First-principles data

DFT-PBE run on AuInAl (F-43m) (remark: without LO-TO splitting) finished: highest-frequency Γ mode without LO–TO splitting = 179 cm^-1
PET-OMat-S (machine-learned potential) run on Sr3Zr3In2N2 (P-4m2) (remark: without LO-TO splitting) finished: highest-frequency Γ mode without LO–TO splitting = 501 cm^-1
SevenNet-l3i5 (machine-learned potential) run on Zr2WTiO8 (Pm) (remark: without LO-TO splitting) finished: highest-frequency Γ mode without LO–TO splitting = 726 cm^-1
DFT-PBE run on B20 iron monosilicide, -1% uniaxial deformation along [001] (remark: without LO-TO splitting) finished: highest-frequency Γ mode without LO–TO splitting = 471 cm^-1 [experiment: unstrained FeSi (cubic B20, P213): highest zone-centre phonon 436 cm⁻¹ (Raman scattering)]
DFT-PBEsol run on Cd3Zn3S5Se (P3m1) (remark: without LO-TO splitting) finished: highest-frequency Γ mode without LO–TO splitting = 335 cm^-1
DFT-PBE run on ω-titanium, biaxially strained by +2% in the (10-10) plane (remark: without LO-TO splitting) finished: highest-frequency Γ mode without LO–TO splitting = 209 cm^-1
PET-OMat-S (machine-learned potential) run on InAlPAs (Pmm2), using the InGaPAs cell parameters (remark: without LO-TO splitting) finished: highest-frequency Γ mode without LO–TO splitting = 378 cm^-1
SevenNet-l3i5 (machine-learned potential) run on CsPbCl3 (R3m) (remark: without LO-TO splitting) finished: highest-frequency Γ mode without LO–TO splitting = 115 cm^-1
DFT-PBEsol run on Na2MgZnAs2 (P-4m2), biaxially strained by +2% in the (001) plane (remark: without LO-TO splitting) finished: highest-frequency Γ mode without LO–TO splitting = 296 cm^-1
PBE+D3(BJ) run on WMoSe4 (P-6m2), biaxially strained by +2.25% in the (0001) plane (remark: without LO-TO splitting) finished: highest-frequency Γ mode without LO–TO splitting = 343 cm^-1
SevenNet-0 (machine-learned potential) run on MgSn3Zn2O6 (P3m1) (remark: without LO-TO splitting) finished: highest-frequency Γ mode without LO–TO splitting = 541 cm^-1
revPBE+D3(BJ) run on selenium (P3_121), biaxially strained by -2.4% in the (0001) plane (remark: without LO-TO splitting) finished: highest-frequency Γ mode without LO–TO splitting = 200 cm^-1 [experiment: unstrained Se (trigonal selenium, P3121): highest zone-centre phonon 237 cm⁻¹ (single crystal, A1, Raman)]
PBE+D3(BJ) run on HfZrSe4 (C2/m), biaxially strained by +0.5% in the (100) plane (remark: without LO-TO splitting) finished: highest-frequency Γ mode without LO–TO splitting = 235 cm^-1
DFT-PBEsol run on Zn4S3Se (P3m1) (remark: without LO-TO splitting) finished: highest-frequency Γ mode without LO–TO splitting = 335 cm^-1
DFT-PBE run on ScInN2 (P4/mmm), +3.6% uniaxial deformation along [110] (remark: without LO-TO splitting) finished: highest-frequency Γ mode without LO–TO splitting = 509 cm^-1
PET-OMat-S+D3(BJ) (machine-learned potential) run on silicon diselenide (P4_2/mnm) (remark: without LO-TO splitting) finished: highest-frequency Γ mode without LO–TO splitting = 390 cm^-1 [experiment: SiSe2 (bulk chain structure of edge-sharing tetrahedra, Ibam): highest zone-centre phonon 515 cm⁻¹ (Raman)]
SevenNet-l3i5 (machine-learned potential) run on S2SiO6 (P2_1/c) (remark: without LO-TO splitting) finished: highest-frequency Γ mode without LO–TO splitting = 945 cm^-1
DFT (r2SCAN) run on MgLiSn (F-43m) (remark: without LO-TO splitting) finished: highest-frequency Γ mode without LO–TO splitting = 392 cm^-1
DFT-PBEsol run on hcp cadmium metal (P6_3/mmc), biaxially strained by -1.5% in the (10-10) plane (remark: without LO-TO splitting) finished: highest-frequency Γ mode without LO–TO splitting = 103 cm^-1
rigid-ion Morse (force field) run on CrFeO3 (R3c) (remark: without LO-TO splitting) finished: highest-frequency Γ mode without LO–TO splitting = 852 cm^-1
DFT-PBEsol run on cubic SrTiO3 (Pm-3m), -2% uniaxial strain along [001] (remark: without LO-TO splitting) finished: highest-frequency Γ mode without LO–TO splitting = 577 cm^-1 [experiment: unstrained SrTiO3 (cubic perovskite, Pm-3m): highest zone-centre phonon 546 cm⁻¹ (earlier experimental reports)]
PET-OMAD-S (machine-learned potential) run on Ca6PSbCl6 (P4/mmm) (remark: without LO-TO splitting) finished: highest-frequency Γ mode without LO–TO splitting = 317 cm^-1
MACE-MPA-0 (machine-learned potential) run on praseodymium hexaboride (Pm-3m) (remark: not the ground state; without LO-TO splitting) finished: highest-frequency Γ mode without LO–TO splitting = 1245 cm^-1
DFT-PBEsol run on Cd2STe (P3m1), biaxially strained by +4.5% in the (0001) plane (remark: without LO-TO splitting) finished: highest-frequency Γ mode without LO–TO splitting = 251 cm^-1
PET-OMat-S (machine-learned potential) run on lead iron tantalate (Pmm2) (remark: not the ground state; without LO-TO splitting) finished: highest-frequency Γ mode without LO–TO splitting = 692 cm^-1
MACE-MPA-0 (machine-learned potential) run on Nb4Ga3Al (Pmmm) (remark: without LO-TO splitting) finished: highest-frequency Γ mode without LO–TO splitting = 274 cm^-1
DFT-PBE run on rock-salt sodium bromide (Fm-3m), uniaxial strain ∥ [001]: +3%, transverse dimensions constant (remark: without LO-TO splitting) finished: highest-frequency Γ mode without LO–TO splitting = 129 cm^-1 [experiment: NaBr (Fm-3m): highest zone-centre phonon 135 cm⁻¹ (film, far-infrared transmission)]
SevenNet-0+D3(BJ) (machine-learned potential) run on Cd2SSe (R3m), biaxially strained by +1.5% in the (0001) plane (remark: without LO-TO splitting) finished: highest-frequency Γ mode without LO–TO splitting = 247 cm^-1
DFT-PBEsol run on MgCd3S2Se2 (P3m1) (remark: without LO-TO splitting) finished: highest-frequency Γ mode without LO–TO splitting = 346 cm^-1
DFT-PBE run on In2GaP3 (I-4m2) (remark: without LO-TO splitting) finished: highest-frequency Γ mode without LO–TO splitting = 333 cm^-1
MACE-MPA-0 (machine-learned potential) run on MnZnSe2 (P-6m2) (remark: without LO-TO splitting) finished: highest-frequency Γ mode without LO–TO splitting = 204 cm^-1
PET-OMat-S (machine-learned potential) run on Ag2NiGeO4 (Pmm2) (remark: doubtful: it relaxed to a cell whose proportions differ from the given one's by over 8%; without LO-TO splitting) finished: highest-frequency Γ mode without LO–TO splitting = 631 cm^-1